Calculated properties

With r²SCAN, we obtain for HfTi$_3$N$_4$ (P4/mmm) a DOS near E$_F$ (about ±0.2 eV) of 0.409 states/eV per atom. With revPBE, we obtain for cubic boron arsenide (-3% equibiaxial strain in (001)) a directionally averaged hole effective mass (harmonic mean) of 0.225 m_0. Calculations on InAlN$_2$ (R3m) with LDA yield a ΔE$_f$ of -0.9 eV/atom. With PET-OMAD-S (machine-learned potential), we obtain for tantalum diarsenide (TaAs$_2$) (I4/mmm) (remark: without LO-TO splitting) a highest optical phonon frequency at Γ of 221 cm-1. Experiment gives TaAs2 (monoclinic, C2/m) a highest zone-centre phonon of 286.3 cm⁻¹ (single crystal, 10 K, polarized Raman scattering). With GGA-PBEsol, we obtain for rock-salt tin arsenide (+1% strain applied along the [001] axis) a DOS near E$_F$ (about ±0.2 eV) of 0.313 states/eV per atom, an average Fermi velocity of 14.98 10⁵ m/s, an intraband plasma frequency ω$_p$ (isotropic average) of 8.866 eV, an intraband plasma frequency ω$_p$ (E ∥ ab) of 8.892 eV, a Drude plasma energy ħω_p along the c axis of 8.812 eV and a directionally averaged resistivity–mean free path product of 9.277 10⁻¹⁶ Ω m². Calculations on Mo$_2$CSi (Pmm2) with GGA-PBE yield a ΔE$_f$ of 0.0 eV/atom. With RPBE, we obtain for boron nitride (BN) (F-43m) an electron effective mass m* of 0.39 m_0. Calculations on InB2N3 (P3m1) with GGA-PBEsol yield a θ$_D$ from elastic constants of 705.2 K. Calculations on Ga$_3$P$_2$Sb (I-4m2) (in the Ga$_3$P$_2$As lattice) with PBE0@PBE yield a calculated E$_g$^dir of 1.975 eV. Experimentally, Ga3P2Sb (alloy, F-43m) has a band gap of 1.65 eV (film). With GW (G0W0@PBE), we obtain for TiSiC2 (P-4m2) (-2% biaxial strain in the (110) plane) a calculated energy gap of 0.8 eV. Calculations on InGaTe$_2$ (P4/mmm) with PBE+SOC (remark: doubtful) yield a DOS near E$_F$ (about ±0.2 eV) of 0.447 states/eV per atom and an average Fermi velocity of 7.830 10⁵ m/s. Calculations on ScIrSi$_3$ (I4mm) with AM05 yield a DOS near E$_F$ (about ±0.2 eV) of 0.316 states/eV per atom. With MACE-MPA-0 (machine-learned potential), we obtain for SrRh2 (Fd-3m) a volume of 20 Å^3/atom. Calculations on InGa2AlP4 (P-4m2) with PBE+D3 yield a calculated energy gap of 1.4 eV. With GGA-PBEsol, we obtain for A7 antimony (-0.75% equibiaxial strain in (10-10)) an E$_{strained}$ − E$_{unstrained}$ of 0.732 meV atom⁻¹ and an average in-plane stress (tensile positive) of -0.495 GPa. Calculations on α-germanium monotelluride (+2.4% equibiaxial strain in (0001)) with GGA-PBE yield a calculated E$_g$^dir of 0.714 eV. Calculations on fluorite-type LuH2 (Fm-3m) with r²SCAN yield a DOS near E$_F$ (about ±0.2 eV) of 0.180 states/eV per atom and an average Fermi velocity of 7.740 10⁵ m/s. Calculations on zincblende magnesium telluride with r²SCAN yield an electron effective mass m* of 0.19 m_0. Calculations on 2H-AlAuO$_2$ with GGA-PBEsol yield a lowest optical phonon frequency at Γ (imaginary shown as negative) of 57.65 cm-1, a mean phonon thermal conductivity κ$_{ph}$ at a temperature of 300 K of 37.15 W m-1 K-1, a basal-plane (⊥ c) lattice thermal conductivity at T = 300 K of 39.47 W m-1 K-1, a lattice thermal conductivity κ$_L$ along c at 300 K of 32.51 W m-1 K-1 and an orientation-averaged phonon thermal conductivity at 300 K for isotopically pure material of 37.19 W m-1 K-1. Calculations on Li$_2$AlZn (F-43m) ((1,1) superlattice) with GGA-PBEsol yield a volume of 14 Å^3/atom. With LDA, we obtain for A15 Ti$_3$Ir a DOS near E$_F$ (about ±0.2 eV) of 1.343 states/eV per atom. With r²SCAN, we obtain for rhombohedral molybdenum diboride a volume of 9 Å^3/atom. Measurements on MoB2 (P6/mmm) find a volume of 8.36 Å³/atom (diffraction). With PBE+SOC, we obtain for fluorite CdF2 (Fm-3m) (at 5 GPa) a directionally averaged hole effective mass (harmonic mean) of 2.801 m_0. Calculations on rock-salt barium selenide (under 4 GPa) with GGA-PBEsol yield a VRH shear modulus G of 26.12 GPa, an E$_{Hill}$ of 68.15 GPa, a C11 of 139.1 GPa, a C12 of 17.55 GPa and a C44 of 13.63 GPa. Calculations on Zn$_2$SSe (P3m1) ((0001) plane strained biaxially by -1.5%, remaining dimensions unchanged) with revPBE+D3(BJ) yield a calculated energy gap of 1.8 eV. With PET-MAD-S 1.6 (machine-learned potential), we obtain for TiMo (Cmme) a ΔE$_f$ of 0.0 eV/atom. With r²SCAN, we obtain for rock-salt titanium monocarbide (+0.8% equibiaxial strain in (001)) a room-temperature resistivity of 12 μΩ-cm. As measured, unstrained TiC (Fm-3m) has a resistivity of 70 μΩ cm (ceramic, 293 K). With GGA-PBEsol, we obtain for NiCu (P4/mmm) (on the lattice of IrCu) (remark: without LO-TO splitting) a highest optical phonon frequency at Γ of 192 cm-1. Calculations on Ga$_2$NP (P-4m2) with GGA-PBEsol (remark: without LO-TO splitting) yield a highest optical phonon frequency at Γ of 492 cm-1. With MACE-MPA-0 (machine-learned potential), we obtain for ScInN$_2$ (R-3m) a lowest optical phonon frequency at Γ (imaginary shown as negative) of 93.16 cm-1. Calculations on magnesium sulphate (MgSO$_4$) (I-4) with GGA-PBEsol yield a calculated E$_g$^dir of 5.666 eV. With r²SCAN, we obtain for TiP (P63/mmc) a volume of 16 Å^3/atom.